## Si2CGe in P3m1, #156, B_{Si} (4-fold site), 1 out of 18
GGA-PBE results
remark: doubtful
mean density of states in a window of roughly ±0.4 eV centred on EF: 0.206 states/eV per atom

## CdHgTe2, (11-20) film, about 7 Å thick ({110} on the underlying cubic axes), with S for the outermost Te
HSE06@PBE results
ionization potential: 6.0 eV

## beta-Si3N4(0001) surface, t_film = 7.3 Å
GGA-PBE results
remark: doubtful: it includes the strain energy of another functional's geometry
surface energy σ: 2.7 J/m²
observed: Si3N4 (phase not stated): mean surface energy = 1.8 J/m² (powder, clean, not oxidised)

## WMo3S3Te5 in Cm, #8, V_{Mo} (q = 0) (site 3 of 3), 24-atom host supercell, chemical potentials taken from the elemental phases
rev-vdW-DF2 results
remark: doubtful: it includes the strain energy of another functional's geometry
formation energy: 4.4 eV

## Mg7ZnO8 in Cmmm, #65, N_{O} (site 3 of 4), 1 out of 16
GGA-PBE results
remark: doubtful: it includes the strain energy of another functional's geometry
substitutional energy: 5.7 eV

## zinc-blende SiGe(110) surface in F-43m, #216, H-terminated 9.9 Å slab
HSE06@PBE results
calculated min. direct gap: 1.697 eV

## WMoSe4 in P-6m2, #187, vanadium incorporated on the Mo sublattice, 1-in-4 doping, with -1.2% equibiaxial strain parallel to (0001)
DFT-LDA results
remark: doubtful: it includes the strain energy of another functional's geometry
substitutional energy: 0.1 eV

## RbK2B2Ta3O12 in Amm2, #38
HSEsol results
remark: doubtful: it includes the strain energy of another functional's geometry
ΔH_mix relative to K3B2Ta3O12 (P-62m) and Rb3B2Ta3O12 (P-62m): 0.315 meV per atom

## WSeS in P-6m2, #187
HSE06@PBE results
calculated largest Eg near the Fermi energy: 1.323 eV
calculated gap between the highest occupied and lowest unoccupied levels: 1.323 eV
observed: WSeS (P3m1): optical gap = 1.9 eV (film, 1 layer, 0 K, photoluminescence)

## 2H-TaS2 in P63/mmc
DFT-LDA results
remark: doubtful: it includes the strain energy of another functional's geometry
ΔHf: -1.2 eV/atom
observed: formation enthalpy = -354 kJ/mol (powder, Kubaschewski's thermochemical tables)

## K2PtC2 in P-3m1, (11-20) surface, 5.1 Å film
DFT-LDA results
remark: doubtful
calculated bandgap: 1.1 eV

## Bi3SbSTe5 in P1, #1
vdW-DF-cx results
calculated largest Eg near the Fermi energy: 0.311 eV
calculated gap between the highest occupied and lowest unoccupied levels: 0.311 eV